First-principles data

With PBEsol, we obtain for Mn2Co4PdPtNi8 [No. 121] a D(E) averaged from about 0.4 eV below to about 0.4 eV above E_F of 1.425 states/eV per atom, a spin polarization near the Fermi level of -26.84 %, a largest local spin magnetic moment μ_spin of 2.911 μ_B and an alloy formation enthalpy from the P-4m2 parent compounds MnCo2PdNi4 and MnCo2PtNi4 of -1.692 meV/atom.

With PBEsol+D3, we obtain for neutral V_Ga (site 7 of 8) in a sheet of Ga4Te2SeS (32-atom supercell) (remark: doubtful) a workfunction of 5.44 eV.

With HISS+SOC, we obtain for an In3BAs2Sb2(010) slab [No. 8] (10.5 Å slab) a theoretical minimum direct energy gap of 1.349 eV.

With PBEsol, we obtain for the (100) surface of PuOCl [P4/nmm] (3.9 Å film) (remark: doubtful) a D(E) averaged from about 0.2 eV below to about 0.2 eV above E_F of 1.754 states/eV per atom and a spin polarization near the Fermi level of 100 %.

Calculations on GeSi3C [R-3m] with PET-OMat-S (machine-learned potential) yield a second-order elastic constant C44 of 53.71 GPa, a Poisson's ratio ν_H in the Hill approximation of 0.221, a longitudinal sound velocity v_l (polycrystalline) of 7.210 km s⁻¹, an aggregate shear-wave velocity V_S of 4.317 km s⁻¹ and a Debye characteristic temperature from elastic data of 549.0 K.

With optB88-vdW, we obtain for Ti2WCo3AlGe2 [No. 6] (remark: doubtful: it includes the strain energy of another functional's geometry) a formation enthalpy of -0.30 eV atom⁻¹.

Calculations on K2TlGaF6 [R-3] with TPSSh yield a theoretical max. energy gap near E_F of 5.702 eV and a theoretical HOMO-LUMO gap of 5.702 eV.

With SevenNet-l3i5 (machine-learned potential), we obtain for CaCoGa4 [No. 51] a Hill-averaged shear modulus G_H of 21.95 GPa, a Young's modulus E in the Hill approximation of 59.66 GPa, a Poisson's ratio ν_H in the Hill approximation of 0.359, a longitudinal sound velocity v_l (polycrystalline) of 4.095 km s⁻¹, an aggregate shear-wave velocity V_S of 1.923 km s⁻¹ and a Debye characteristic temperature from elastic data of 247.7 K.

Calculations on neutral V_Au (next to 6 In and 3 Y) in YAuIn [No. 157] (27-atom cell, chemical potentials of the pure elements) with r2SCAN yield an E_form of 1.66 eV.

With PBEsol, we obtain for Ta3V2C5 [No. 139] a D(E) averaged from about 0.2 eV below to about 0.2 eV above E_F of 0.482 states/eV per atom, a Hill-averaged shear modulus G_H of 222.2 GPa, a Young's modulus E in the Hill approximation of 544.0 GPa, a second-order elastic constant C11 of 618.8 GPa, a second-order elastic constant C12 of 243.5 GPa and a second-order elastic constant C13 of 133.1 GPa.

With PBEsol, we obtain for neutral V_Sn in half-Heusler MgPtSn (24-atom supercell) (remark: doubtful) a D(E) averaged from about 0.4 eV below to about 0.4 eV above E_F of 0.465 states/eV per atom.

Calculations on a SrLaAsS(11-20) slab [No. 160] (8.6 Å slab) with SCAN yield a VBM depth below vacuum of 3.83 eV.

With TASK, we obtain for Al3PAs2 [No. 36] a m_h* (harmonic average over directions) of 0.446 mₑ.

Calculations on Fe_Ru (site 3 of 6) in Ru6NiCu2Al5 [No. 99] (x_Fe = 8.33%) with r2SCAN yield a lattice parameter a of 2.975 Å and a lattice parameter c of 20.43 Å.

Calculations on an isolated sheet of Ca3Cu2O4Br2 [No. 139] (layer number N = 1) with MACE-MPA-0 (machine-learned potential) (remark: doubtful: it includes the strain energy of another functional's geometry) yield a formation enthalpy of -1.99 eV atom⁻¹.

Calculations on the (001) surface of RuPd2NiGe2 [P42/nmc] (19.1 Å film) with r2SCAN yield a mean nearest-neighbour (NN) spacing of 2.451 Å, a slab thickness between the outermost nuclei of 16.90 Å and a shortest interatomic distance of 2.411 Å.

With r2SCAN, we obtain for SrAg5Al7 [No. 8] a lattice parameter a of 10.71 Å, a b-axis length of 9.314 Å and a lattice parameter c of 5.499 Å.

Calculations on Rb3NbSeSTe2 [No. 8] with PET-OMat-S (machine-learned potential) yield a bulk modulus B of 12 GPa.

With HSE06, we obtain for ZrTi3Ta6Si8 [No. 1] a D(E) averaged from about 0.4 eV below to about 0.4 eV above E_F of 0.307 states/eV per atom and an alloy formation enthalpy from the P21/c parent compounds Ti2Ta3Si4 and Zr2Ta3Si4 of 2.996 meV/atom.

Measurements on NaCrSe2 (R-3m) find an ordered moment of 2.3 μB (for Cr, neutron diffraction). Calculations on NaCrSe2 [No. 164] with HSE06 yield a theoretical max. energy gap near E_F of 1.467 eV, a theoretical HOMO-LUMO gap of 1.467 eV and a largest local spin magnetic moment μ_spin of 3.172 μ_B.

Calculations on ordered BaSe0.25Te0.75 [No. 65] with HSE06 yield a theoretical E_gap of 2.37 eV.

With HSE06, we obtain for a quartz-type GeO2(10-11) slab (3.4 Å slab) an E_surf of 1.33 J/m².

With SevenNet-l3i5+D3(BJ) (machine-learned potential), we obtain for CsKNiCl5 [No. 44] a formation enthalpy of -1.27 eV atom⁻¹.

With SevenNet-0 (machine-learned potential), we obtain for FeRhCoGa [No. 216] (remark: without LO-TO splitting) a highest Γ-point phonon frequency of 218 cm-1.

With rVV10, we obtain for W_Ba in trigonal BaSi2 [No. 164] (sublattice concentration 1/9) (remark: doubtful: it includes the strain energy of another functional's geometry) an energy of substitution of 4.08 eV.

With r2SCAN, we obtain for a BaSrGe3(001) slab [No. 63] (4.2 Å slab) a mean nearest-neighbour (NN) spacing of 2.786 Å, a slab thickness between the outermost nuclei of 2.526 Å and a shortest interatomic distance of 2.416 Å.

Calculations on Zr2TiGeO8 [No. 12] with HSE06 yield a lattice parameter a of 9.345 Å, a b-axis length of 6.200 Å and a lattice parameter c of 4.675 Å.

Experiment gives Ru2Ge3 (Pbcn) a volume of 14.68 Å³/atom (diffraction). With r2SCAN, we obtain for Ru2Ge3 [No. 139] a volume per atom of 14.5 A^3/atom.

With PBEsol, we obtain for the (11-20) surface of BaNiCu2 [R3m] (10.4 Å film) an E_surf of 1.01 J/m².

With rev-vdW-DF2, we obtain for a K2BeO2(010) slab [No. 14] (11.5 Å slab) an electron affinity (EA) of 1.99 eV.

Calculations on a (10-11)-oriented film of FeSn (thickness ≈ 8 Å) with HSE06 (remark: doubtful) yield a workfunction of 4.43 eV.

Calculations on neutral V_As (site 3 of 4) in Ga2AlAs3 [No. 146] (48-atom supercell) with r2SCAN (remark: doubtful) yield a M_tot per cell of 0.250 μ_B and a largest local spin magnetic moment μ_spin of 0.023 μ_B.